Simulation summary

| Crystal | Space group | System | Functional | Remark | Mean atomic volume [Å³/atom] | experimental value |
|---|---|---|---|---|---|---|
| rhombohedral Mg2Zn3Se4Te | #160 | [1-100] axis strained uniaxially by -1.2% | HSE06 hybrid DFT | - | 25.6 | - |
| tetragonal Zr2MoAg | #123 | - | HSE06 hybrid DFT | - | 19.6 | - |
| fcc iridium | #225 | (111)-plane biaxial strain: -1.6% | PET-OMAD-S (machine-learned potential) | - | 13.7 | unstrained Ir (Fm-3m): volume 14.15 Å³/atom (diffraction) |
| TlCl2Br | Cm | at 3 GPa | HSE06+D3 | - | 26.2 | - |
| tetragonal Sc2PSe | #123 | - | PET-OMAD-S (machine-learned potential) | - | 18.8 | - |
| Li2YSbTe2Se2 | P2/m | - | PET-OMAD-S (machine-learned potential) | - | 25.2 | - |
| rhombohedral CaAl2As2 | #166 | - | SevenNet-0 (machine-learned potential) | - | 23.7 | - |
| trigonal ZrHf2SSe5 | #156 | P = 1 GPa | rVV10 | - | 24.7 | - |
| cubic TaNi2 | #227 | - | DFT (PBEsol) | - | 12.5 | TaNi2 (I4/mmm): volume 13.11 Å³/atom (diffraction) |
| monoclinic Ag2HgGeSSe3 | #8 | - | DFT (PBEsol) | - | 24.9 | - |
| tetragonal Cr6MnCoSn4 | #107 | - | N12 | doubtful | 13.9 | - |
| WMo2SSe5 | Cm | - | rVV10 | - | 20.9 | - |